GdLu₂H₃O₃ (I-4m2, #119) was studied in DFT-r2SCAN, where its ν of the most intense IR absorption equals 327 cm⁻¹, its IIR of the most intense line equals 4201 km/mol per formula unit, its volume-normalized sum of all IR mode intensities equals 121.33 km/mol per Å³, its IR intensity ratio I_max/ΣI equals 33 % and its highest Γ-point phonon frequency without LO–TO splitting equals 1193 cm⁻¹. gamma′-vanadium pentoxide was studied in r²SCAN+U, where its ν of the most intense IR absorption equals 731 cm⁻¹, its IIR of the most intense line equals 2934 km/mol per formula unit, its volume-normalized sum of all IR mode intensities equals 147.98 km/mol per Å³, its IR intensity ratio I_max/ΣI equals 21 % and its highest Γ-point phonon frequency without LO–TO splitting equals 1084 cm⁻¹. In the lab, V2O5 (layered V2O5 (PDF 41-1426), Pmmn) shows a highest zone-centre phonon of 996 cm⁻¹ (powder, operando Raman spectroscopy).